Co$_{3}$CuAl$_{3}$ (space group R3m) | r2SCAN | atomic volume: 13 Å3/atom
Mn$_{2}$CdGa (space group P4/mmm) | PBEsol | atomic volume: 15 Å3/atom
Ta$_{2}$Nb$_{2}$C$_{3}$ (space group C2/m) | PBEsol | atomic volume: 12 Å3/atom
C16F8I2 (space group P21/c), at 8 GPa | PET-MAD-S 1.6+D3(BJ) (machine-learned potential) | atomic volume: 12 Å3/atom [measured: C16F8I2 (P21/c) at ambient pressure: volume 15.33 Å³/atom (123 K, diffraction)]
CuSc$_{4}$AlTe$_{8}$ (space group P$\bar{4}$2m) | PBEsol | atomic volume: 33 Å3/atom
Nb$_{2}$Os$_{3}$Co (space group R$\bar{3}$m) | MACE-MPA-0 (machine-learned potential) | atomic volume: 15 Å3/atom
PbSbSe2I (space group C2/m), at 1.5 GPa | r2SCAN | atomic volume: 32 Å3/atom
Fe3Al2Si (space group P-3m1) | PET-OMat-S (machine-learned potential) | atomic volume: 11 Å3/atom